[PBEsol] TiS2 [I41/amd, no. 141]: formation energy per atom = -1.19 eV atom⁻¹ [measured: TiS2 (hexagonal, P-3m1): formation enthalpy = -407.1 kJ/mol (298 K)]
[LDA] AgTi2 [I4/mmm, no. 139]: volume per atom = 16.0 Å3/atom
[LDA (VWN)] Cu2TaHf [P-6m2, no. 187], with the lattice vectors of TiTaCu2: DOS within ~0.2 eV of E_F = 0.703 states/eV per atom, Fermi velocity averaged over the Fermi surface = 3.332 10⁵ m/s
[PBE] AlBP2 [R3m, no. 160], +1.6% strain along [0001], no Poisson relaxation: calculated E_gap = 0.38 eV
[PBEsol] In2Na [Fd-3m, no. 227]: DOS within ~0.2 eV of E_F = 0.466 states/eV per atom, direction-averaged Drude plasma frequency = 6.513 eV, ρ × λ (directional average) = 11.91 10⁻¹⁶ Ω m²
[PBEsol] AuCs [Pm-3m, no. 221], (110) plane strained biaxially by +0.8%: calculated minimum direct band gap = 1.313 eV
[PET-OMAD-S (machine-learned potential)] Al2IrLi [Fm-3m, no. 225]: volume per atom = 13.4 Å3/atom [measured: volume = 13.54 Å³/atom (diffraction)]
[PBEsol] ordered Ge0.25Si0.75 [Fmm2, no. 42] (remark: doubtful: the gap is so narrow that the bands may be crossed or inverted): calculated E_gap = 0.02 eV
[PBEsol] In2NP [R3m, no. 160]: elastic stiffness coefficient c33 = 171.2 GPa, elastic stiffness coefficient c44 = 27.71 GPa, Poisson's ratio ν_H in the Hill approximation = 0.339, Vickers hardness predicted by an empirical model = 4.706 GPa, polycrystalline longitudinal sound velocity = 4.754 km/s, S-wave velocity of the polycrystalline material = 2.347 km/s
[PET-OMAD-S (machine-learned potential)] CaTl3 [Pm-3m]: Hill shear modulus = 15.70 GPa, Young's modulus E in the Hill approximation = 41.29 GPa, elastic stiffness coefficient c11 = 51.99 GPa, elastic stiffness coefficient c12 = 29.66 GPa, elastic stiffness coefficient c44 = 19.74 GPa, Poisson's ratio ν_H in the Hill approximation = 0.315
[PBE] NiW3 [Pm-3m, no. 221]: DOS within ~0.2 eV of E_F = 0.836 states/eV per atom
[PBEsol] ScAlN2 [R3m], -0.8% uniaxial strain along [1-100]: K_0 = 168 GPa